Calculated properties

GGA-PBE predicts that Al8P7As (space group R3m) (+1.5% biaxial strain in the (0001) plane) has a volume of 21.7 Å³ per atom. GGA-PBEsol gives TaTiW2 (space group Pmmm, #47) a volume of 16.1 Å³ per atom. PBE+D3(BJ) gives CdSnO2 (space group P4mm, #99) (at 1.5 GPa) a volume of 16.3 Å³ per atom. GGA-PBEsol gives cubic RbPbBr3 (space group Pm-3m) (at 2 GPa) a volume of 37.4 Å³ per atom. rigid-ion Morse (force field) gives Zr2GeO6 (space group P-3m1, #164) a volume of 10.4 Å³ per atom. Stillinger-Weber (force field) gives Cd3Zn4S4Se3 (space group R3m, #160) a volume of 23.1 Å³ per atom. GGA-PBE gives TaNb2N3 (space group Amm2, #38) (-2% uniaxial strain along [100]) a volume of 10.6 Å³ per atom. As measured, Si3N4 (P63/m) has a volume of 10.40 Å³/atom (295 K, diffraction). MACE-MPA-0 (machine-learned potential) gives beta-Si3N4 (space group P63/m) (started as P63) a volume of 10.6 Å³ per atom. rev-vdW-DF2 predicts that NbWMo2Se8 (space group P-6m2) (-1.5% uniaxial strain along [1-100]) has a volume of 20.7 Å³ per atom. GGA-PBEsol predicts that GeSi3O8 (space group P321, #150) (-2% biaxial strain in the (0001) plane) has a volume of 15.8 Å³ per atom. MACE-MPA-0 (machine-learned potential) gives TiMoCo6 (space group P-6m2, #187) (-1.2% biaxial strain in the (0001) plane) a volume of 11.5 Å³ per atom. PET-MAD-S 1.6 (machine-learned potential) predicts that TiNbRu2 (space group P4/mmm, #123) has a volume of 15.4 Å³ per atom. LDA gives La2GaScO6 (space group P4/mmm) a volume of 12.0 Å³ per atom. As measured, unstrained SnO2 (P42/mnm) has a volume of 11.92 Å³/atom (diffraction). r²SCAN predicts that rutile tin dioxide (-0.8% biaxial strain in the (001) plane) has a volume of 12.0 Å³ per atom. rev-vdW-DF2 gives NiBrCl (space group Cc, #9) a volume of 23.5 Å³ per atom. In experiments on GaAs (F-43m), the volume is 22.59 Å³/atom (diffraction). PW91 gives rock-salt GaAs (space group Fm-3m) a volume of 19.7 Å³ per atom.